{"formula": "Ba2TiSnO6", "sg": "P4/mmm", "case": "-1.6% biaxial strain in the (100) plane", "xc": "PET-MAD-S 1.6 (machine-learned potential)", "cell volume per atom [Å3/atom]": 13.2}
{"formula": "LaTaO4", "sg": "P-4m2, No. 115", "experimental value": "LaTaO4 (Cmc21): volume 13.72 Å³/atom (diffraction)", "xc": "GGA-PBE", "cell volume per atom [Å3/atom]": 12.7}
{"formula": "Pb2HfSnO6", "sg": "P4mm, No. 99", "case": "+0.5% (001) biaxial strain", "xc": "PET-OMAD-S (machine-learned potential)", "cell volume per atom [Å3/atom]": 14.0}
{"formula": "CsCl-type FeRh", "experimental value": "volume 13.41 Å³/atom (diffraction)", "xc": "AM05", "cell volume per atom [Å3/atom]": 13.0}
{"formula": "4H-SiC", "sg": "P63mc, No. 186", "case": "at 12 GPa", "experimental value": "SiC (R3m) at ambient pressure: volume 10.36 Å³/atom (diffraction)", "xc": "GGA-PBE", "cell volume per atom [Å3/atom]": 10.0}
{"formula": "ScPb2AsO6", "sg": "Fm-3m, No. 225", "xc": "GGA-PBE", "cell volume per atom [Å3/atom]": 12.7}
{"formula": "La3TaO7", "sg": "Cmmm, No. 65", "case": "+0.5% (001) biaxial strain", "xc": "GGA-PBE", "cell volume per atom [Å3/atom]": 15.7}
{"formula": "W3MoSe4Te4", "sg": "Pm, No. 6", "case": "uniaxial strain ε = -1.2% along [100]", "xc": "rev-vdW-DF2", "cell volume per atom [Å3/atom]": 23.0}
{"formula": "TiWO5", "sg": "Pmn21, No. 31", "case": "-2.4% (001) biaxial strain", "xc": "r²SCAN", "cell volume per atom [Å3/atom]": 12.8}
{"formula": "SrMgS2", "sg": "R-3m, No. 166", "case": "uniaxial strain ε = +2% along [11-20]", "xc": "GGA-PBE", "cell volume per atom [Å3/atom]": 22.7}
{"formula": "BaPbSn2O6", "sg": "P4/mmm, No. 123", "xc": "GGA-PBEsol", "cell volume per atom [Å3/atom]": 13.8}
{"formula": "rocksalt VH", "sg": "Fm-3m, No. 225", "xc": "r²SCAN", "cell volume per atom [Å3/atom]": 7.6}
{"formula": "A15 Ti3Ir", "sg": "Pm-3n, No. 223", "experimental value": "volume 15.71 Å³/atom (diffraction)", "xc": "r²SCAN", "cell volume per atom [Å3/atom]": 15.6}
{"formula": "HfZrO4", "sg": "R-3m, No. 166", "case": "at 1.5 GPa", "xc": "MACE-MPA-0 (machine-learned potential)", "cell volume per atom [Å3/atom]": 11.1}
{"formula": "RuPdNi2Ge4", "sg": "Pm", "case": "+1.5% biaxial strain in the (100) plane", "xc": "GGA-PBE", "cell volume per atom [Å3/atom]": 15.0}
{"formula": "CuPt-ordered InGaSb2", "case": "-2.25% (0001) biaxial strain", "xc": "PET-OMat-S (machine-learned potential)", "cell volume per atom [Å3/atom]": 32.2}